DFT results

MgSiO3 post-perovskite, uniaxial strain ∥ [010]: +1% / DFT-PBEsol / energy relative to the unstrained structure 0.859 meV atom⁻¹ / uniaxial stress (tension positive) 3.800 GPa
La6N4SeS (C2/m, no. 12) / DFT-PBEsol / formation energy -1.65 eV/atom
BaLaFeO4 (I4mm, no. 107) / hybrid DFT (HSE06) / mean atomic volume 14.7 A^3/atom
rock-salt CaO (Fm-3m), -3% uniaxial strain along [110] / DFT (LDA) / mean atomic volume 12.8 A^3/atom; vs measured: unstrained CaO (Fm-3m): volume 13.92 Å³/atom (300 K, diffraction)
NaAgZnSnS4 (I-4, no. 82) / hybrid DFT (HSE06) / mean atomic volume 24.0 A^3/atom
MnP-type WP (Pnma, no. 62) / PET-OMAD-S (machine-learned potential) / formation energy -0.46 eV/atom
Cs2AgAs (Cmcm, no. 63), biaxially strained by +3% in the (001) plane / DFT (r2SCAN) (remark: without LO-TO splitting) / ω_max(Γ) 209 cm⁻¹
Na2Cu2TiTe4 (C2/m, no. 12) / hybrid DFT (HSE06) / formation energy -0.69 eV/atom
Ti2NbSb (Ama2, no. 40) / hybrid DFT (HSE06) (remark: doubtful: it includes the strain energy of another functional's geometry) / formation energy -0.42 eV/atom
Ca2AuMg (P4/mmm, no. 123) / optPBE-vdW / formation energy -0.44 eV/atom
Rb3TaTeSePo2 (Cm, no. 8) / DFT (r2SCAN) / average electron effective mass 0.96 m_0
CdMgS2 (Pmn21, no. 31), uniaxial strain ∥ [001]: -2.4% / r2SCAN+D3(BJ)-ATM / εs 7.4
Li2Zn3Al (R-3m, no. 166) / DFT-PBEsol / bulk resistivity at room temperature 11.9 micro-ohm cm
KNaLiSb (R3m, no. 160) / hybrid DFT (HSE06) / calculated lowest direct band-gap energy E_dir 0.772 eV
Au2Cu (I4/mmm) / PET-OMAD-S (machine-learned potential) / shear modulus (VRH average) 32.02 GPa / Young's modulus E in the Hill approximation 89.93 GPa / νH 0.404 / aggregate compressional wave velocity VP 3.450 km s⁻¹ / transverse elastic wave velocity in the polycrystal 1.383 km s⁻¹ / Debye temperature from elastic wave velocities 188.6 K
stannite Cu2HgGeTe4 (I-42m) / r2SCAN+D3(BJ) (remark: doubtful: it includes the strain energy of another functional's geometry) / formation energy -0.13 eV/atom